Simulation summary

Crystal & Space group & System & Functional & Average volume per atom [Å³/atom] & expt. \\
\hline
BaTe & Pm$\bar{3}$m & under an applied pressure of 1.5 GPa & PET-MAD-S 1.6 (machine-learned potential) & 36.5 & BaTe (Fm-3m) at ambient pressure: volume 42.62 Å³/atom (diffraction) \\